Calculated properties

crystal & symmetry & system & theory & remark & magnetic moment [μ_B/atom] & experiment \\
\hline
W3Fe & R-3m & - & PBE & - & 0.58 & - \\
B2 CoFe & Pm-3m & - & revTPSS & - & 2.28 & saturation moment per atom = 2.42 μB (magnetization) \\
La2TiVO6 & Fm-3m & - & LDA & - & 0.10 & - \\
α-elemental iron & - & - & r²SCAN & - & 2.65 & saturation moment per atom = 2.2 μB (bcc) \\
Mn$_{2}$SnS$_{4}$ & Cmmm & under biaxial strain of -1.2% in the (001) plane & PBEsol & - & 0.00 & - \\
KNa6VO6 & R-3m & - & PBE+U & - & 0.00 & - \\
FeNiB$_{2}$ & Cm & - & PBEsol & - & 0.01 & - \\
tetrataenite (FeNi) & - & - & LDA & - & 1.57 & FeNi (alloy, Fm-3m): saturation moment per atom = 1.64 μB (magnetic induction) \\
Zn$_{2}$NiO$_{3}$ & P$\bar{3}$m1 & at the lattice parameters of Mn$_{2}$NiO$_{3}$ & r²SCAN & - & 0.00 & - \\
Co4Ag & C2 & +2.25% shear strain between [100] and [010] & PBEsol & - & 1.29 & - \\
LiVNBr & P-6m2 & at 4 GPa & r²SCAN & - & 0.25 & - \\
Mn$_{2}$AlC$_{2}$ & Cmmm & at the lattice parameters of Mn$_{2}$AlB$_{2}$ & PBEsol & - & 0.55 & - \\
Mn$_{2}$FeCo & Pmmm & - & PBE & - & 1.63 & - \\
NdGa & Cmcm & under biaxial strain of -2% in the (010) plane & PBE & - & 1.87 & - \\
NbMnSi & P-62m & -1.5% biaxial strain in the (0001) plane & PBEsol & - & 0.24 & - \\
MoMnB2 & I41md & - & PBE & - & 0.45 & - \\
layered lithium nickelate & R$\bar{3}$m & +1.5% biaxial strain in (0001), no Poisson relaxation & PBEsol & - & 0.25 & - \\
Fe$_{2}$Pt$_{3}$Ni$_{3}$ & P4mm & under biaxial strain of -1% in the (001) plane & PBEsol & - & 1.14 & - \\
Co$_{2}$PtPd & P4mm & under biaxial strain of -2.4% in the (110) plane & PBE & - & 1.11 & - \\
Gd$_{2}$Ir$_{3}$Al$_{9}$ & Cmcm & - & PBE+U & - & 0.00 & - \\
CrNbCSi & R3m & - & PBEsol & - & 0.10 & - \\
Mn$_{3}$Ni$_{4}$ZnO$_{12}$ & Im$\bar{3}$ & - & r²SCAN & - & 0.75 & - \\
CoAuAg$_{2}$ & Pmm2 & magnetic ordering: ferromagnetic & LDA & - & 0.41 & - \\
CdCl2-type manganese dichloride & - & - & LDA (VWN) & not the ground state & 1.67 & - \\